Calculated properties

[GFN1-xTB (tight binding)] SnSi2Ge3 (I-4m2): lowest ω_opt(Γ) (< 0 if imaginary) = 47.03 1/cm
[PET-OMAD-S (machine-learned potential)] InAlSb2 (P3m1), -1% biaxial strain parallel to (0001): volume = 31.3 Å3/atom
[GW (G0W0@PBE)] trigonal Te, +2% biaxial strain parallel to (0001): calculated direct gap E_g,dir = 0.691 eV [measured: unstrained Te (P3121): band gap = 0.34 eV (crystalline Te)]
[DFT (LDA)] CrO3 (Ama2), +1.5% strain along the [001] axis, no transverse cell relaxation: calculated direct gap E_g,dir = 1.901 eV [measured: unstrained CrO3 (Ama2): band gap = 2.0 eV]
[DFT-PBE] Mn2SeTe (R3m), spins alternating (0001) planes (remark: doubtful: it includes the strain energy of another functional's geometry): energy referenced to the solution from a ferromagnetic initial guess = -177.4 meV per Mn atom
[DFT-PBEsol] GeSi5C5Sn (P3m1): DOS near E_F (about ±0.4 eV) = 0.145 states/eV per atom
[DFT-PBEsol] YVS6, atomically thin sheet (remark: not the ground state; doubtful): a-axis length = 3.362 Å, lattice parameter b = 5.013 Å, average nearest-neighbor distance = 2.276 Å, separation of the outermost nuclei along the surface normal = 6.334 Å, minimum first-shell distance around V = 2.391 Å, longest V–X distance (X = first-shell neighbor) = 2.624 Å
[DFT-PBE] Sn3SiO8 (Cmmm), +3% strain along the [001] axis, no transverse cell relaxation: m_e* = 0.16 m_e
[revTPSS] CuAu-ordered InGaP2 (P-4m2): directionally averaged hole effective mass (harmonic mean) = 0.170 m_e
[AM05] MnFeAl2Sn2 (P-4m2), -3.6% biaxial strain parallel to (001): calculated bandgap energy = 0.00 eV
[non-SCC DFTB (tight binding)] C (P4_32_12): Voigt–Reuss–Hill shear modulus = 449.6 GPa, Hill Young's modulus E_H = 970.2 GPa, energy relative to the R-3 phase = 130.7 meV per atom, Poisson's ratio ν_H in the Hill approximation = 0.079, Vickers hardness (empirical model) = 67.89 GPa [measured: C (diamond, Fd-3m): shear modulus = 532.6 GPa (single crystal, GHz-ultrasonic interferometry), Young's modulus = 1200 GPa (approximate value), Poisson's ratio = 0.07 (298 K), microindentation hardness = 10060 kgf/mm²]
[PET-OMat-S+D3(BJ) (machine-learned potential)] wurtzite InSb: c44 = 13.55 GPa, Poisson's ratio ν_H in the Hill approximation = 0.307, Vickers hardness (empirical model) = 2.520 GPa, polycrystalline P-wave velocity = 3.274 km/s, v_t (polycrystal) = 1.728 km/s, elastic-constant Debye temperature T_D = 175.6 K [measured: InSb (F-43m): Poisson's ratio = 0.298 (isotropic average of measured elastic constants), Knoop hardness = 2.2 GPa, longitudinal speed of sound = 3.59 km/s (293 K), transverse speed of sound = 1.91 km/s (293 K); InSb (zincblende, F-43m): Debye temperature = 204 K (250 K, calorimetric, specific heat)]
[optB88-vdW] Pb2SnTiO6 (P4/mmm) (remark: doubtful: it includes the strain energy of another functional's geometry): ΔH_f = -2.13 eV/atom
[DFT-r2SCAN] Ag2Fe2Si2O7 (Ama2): max. atomic spin moment m_s = 3.590 Bohr magnetons
[PBE+D3(BJ)] SnSeTe (P3m1): DOS near E_F (about ±0.2 eV) = 0.506 states/eV per atom, mean Fermi velocity ⟨v_F⟩ = 7.201 10⁵ m/s
[DFT-PBEsol] Al3As2Sb (C222): directionally averaged hole effective mass (harmonic mean) = 0.212 m_e, relative energy E_rel (reference: I-4m2 ordering) = -0.661 meV per atom
[DFT-PBEsol] Sn3N4 (P31c) (remark: doubtful): directionally averaged hole effective mass (harmonic mean) = 1.443 m_e
[DFT (LDA)] MnFePdNi5 (P4/mmm), -2.25% biaxial strain in the (001) plane: net magnetization = 1.12 μB per atom
[HSEsol] Sn2SSe (Pmn2_1), +2% biaxial strain parallel to (010): calculated bandgap energy = 1.28 eV
[DFT-PBE] PdSi (P213): bulk modulus B_0 = 149 GPa
[SevenNet-0 (machine-learned potential)] In2GaAlSb4 (P3m1): bulk modulus B_0 = 40 GPa
[DFT-PBE] In3ScO6 (R3), -2% biaxial strain parallel to (0001) (remark: doubtful): strain energy = 10.25 meV per atom
[DFT-r2SCAN] TiTaAlC (P6_3mc): volume = 14.0 Å3/atom
[Stillinger-Weber (force field)] Hg5S4Se (R3m) (remark: without LO-TO splitting): highest optical phonon frequency at Γ = 346 1/cm